Computed values

Co2CuAl3 (101) in P4/mmm, No. 123, thickness t = 5.4 Å by HSE06 (remark: doubtful: the cells may be in different spin or electronic states, so their differences needn't come from the stated change) → electron work function 4.07 eV
CoPtNi3Al5 in P4mm, No. 99, substitutional Ga impurity at the Al site (site 5 of 5), 1 out of 20 by r2SCAN → density of electronic states g(E) within roughly 0.4 eV on either side of the Fermi level 0.441 states/eV per atom
silver indium selenide in R-3m, No. 166 by r2SCAN → density of electronic states g(E) within roughly 0.4 eV on either side of the Fermi level 0.277 states/eV per atom
CoNiB2 in C2/m, No. 12 by HSEsol+SOC → volume 7.5 Å³ per atom
HfPd3Ga2 in P-3m1, Cd substituting for Pd (next to 7 Ga, 1 Hf and 6 Pd), 1 in 18 by PBEsol → density of electronic states g(E) within roughly 0.4 eV on either side of the Fermi level 0.456 states/eV per atom
MnP-type zirconium monotelluride by optB86b-vdW → formation energy -0.92 eV per atom
InBiS, substitutional I impurity at the S site in a sheet, 1 out of 12 by r²SCAN+D3(BJ)+SOC (remark: doubtful: it includes the strain energy of another functional's geometry) → substitution energy 1.15 eV
Ba5Sr2Ca5 in C2/m, No. 12, neutral Ca vacancy (site 3 of 3), calculated in a cell of 36 atoms by r2SCAN → average outward movement of the atoms coordinating the defect site 0.003 angstrom, maximum atomic displacement in the host lattice 0.359 angstrom
Rb2PdF3Cl (110) in Amm2, No. 38, thickness t = 8.9 Å by PBEsol → surface energy γ 0.23 J m-2
HfRhPdSn in F-43m, No. 216, neutral Pd vacancy, calculated in a cell of 32 atoms by r2SCAN → average outward movement of the atoms coordinating the defect site -0.066 angstrom, maximum atomic displacement in the host lattice 0.078 angstrom
BaCu2InSeS3 in Cm, No. 8 by PBEsol → volume 22.2 Å³ per atom
RuAgO3 in Pmmm, No. 47, neutral H in an interstitial position, supercell size: 30 atoms, reference: pure elements by LDA (remark: doubtful: it includes the strain energy of another functional's geometry) → formation energy -0.53 eV
Zr5Ga2Sb in Fmmm, No. 69, neutral Ga-on-Zr antisite (11-fold site), calculated in a cell of 32 atoms by AM05 → density of electronic states g(E) within roughly 0.4 eV on either side of the Fermi level 1.032 states/eV per atom
CoAl in P213, (001) surface, 9.1 Å film by LDA → electron work function 4.73 eV
IrCo2Al4 (0001) in R-3m, No. 166, thickness t = 6.5 Å by HSE12s → density of electronic states g(E) within roughly 0.2 eV on either side of the Fermi level 0.657 states/eV per atom
silver aluminum telluride (100) in Pmn21, No. 31, thickness t = 8.8 Å by HSE06 → surface energy γ 0.17 J m-2
Zr4GaC2P in P-6m2, Sn substituting for Ga, 1 in 4 by revTPSS (remark: doubtful: it includes the strain energy of another functional's geometry) → substitution energy -0.69 eV
gallium dibromide, film with its surfaces parallel to the (001) planes, roughly 10 angstroms thick by HSE06 → calculated lowest direct band-gap energy E_dir 4.034 eV
Pd11In5 in P2/m, No. 10, neutral Pd vacancy (site 6 of 7), calculated in a cell of 32 atoms by PBEsol → density of electronic states g(E) within roughly 0.4 eV on either side of the Fermi level 0.372 states/eV per atom
K2LiScCl6 (100) in I4/m, No. 87, thickness t = 3.4 Å by r²SCAN+rVV10 → ionization potential 6.74 eV
Ta3Nb5N8 in P-6m2, No. 187 by PBEsol → elastic stiffness c33 664.7 GPa, elastic stiffness c44 218.4 GPa, Poisson's ratio (Voigt–Reuss–Hill average) 0.244
MgZn3Se3Te in R3m by PET-MAD-S 1.6 (machine-learned potential) → shear modulus (VRH average) 24.22 GPa, Hill-averaged Young's modulus 63.00 GPa, elastic stiffness c11 90.56 GPa, elastic stiffness c12 35.24 GPa, elastic stiffness c13 30.38 GPa, elastic stiffness c33 100.6 GPa
Rb2MnHgCl6 (100) in Fm-3m, No. 225, thickness t = 14.4 Å by HSE06 (remark: not the ground state) → surface energy γ 0.17 J m-2
BaAl2Te4 in P4/nbm, No. 125 by evGW0@r²SCAN → calculated band gap 2.79 eV
Bi2Sb2STe5 in P2/m, No. 10, 2D form, layer number N = 1 by r²SCAN+D3(BJ) → electron affinity 4.38 eV
V15Ru in Pm-3m, No. 221, substitutional Cr impurity at the vanadium site (site 4 of 4), 1 out of 30 by HSE06 → density of electronic states g(E) within roughly 0.4 eV on either side of the Fermi level 1.106 states/eV per atom
LiCaAs in P4/nmm, No. 129, neutral Li-on-Ca antisite, supercell size: 24 atoms, reference: pure elements by PBEsol → formation energy 1.65 eV
β-lead dioxide (100) in P42/mnm, No. 136, thickness t = 7.5 Å by r2SCAN → ionization potential 7.84 eV
MgCd2SSe2 in Cmc21, No. 36 by HSE06 → volume 26.8 Å³ per atom
Y2CSe in P63/mmc, Cl substituting for Se, 1 in 8 by PET-MAD-S 1.6 (machine-learned potential) → substitution energy -0.40 eV
KCaAs in P4/nmm, No. 129, neutral As vacancy, supercell size: 24 atoms, reference: pure elements by r2SCAN → formation energy 4.23 eV
tantalum arsenide in I41md, No. 109 by r2SCAN → a-axis lattice constant 3.441 angstrom, c 11.73 angstrom [experimental value: a = 3.435, c = 11.641 Å (body-centred tetragonal NbAs type, literature crystal structure determination)]